Calculated properties

Task: estimate the MACE-MPA-0 (machine-learned potential) result for lanthanum lutetium oxide (LaLuO₃) (P3m1) (-0.8% (0001) biaxial strain).
Answer: volume per atom 15 Å³ per atom

Task: estimate the DFT (PBEsol) result for rock-salt titanium(III) nitride (Fm3̄m) (+0.75% [111] uniaxial strain).
Answer: volume per atom 9 Å³ per atom
In experiments on unstrained TiN (Fm-3m), the volume is 9.49 Å³/atom (diffraction).

Task: estimate the DFT (PBE) result for BFe₃NiSr (P6/mmm).
Answer: volume per atom 14 Å³ per atom

Task: estimate the PET-OMat-S (machine-learned potential) result for Si₆Ta₂Ti (C222).
Answer: volume per atom 15 Å³ per atom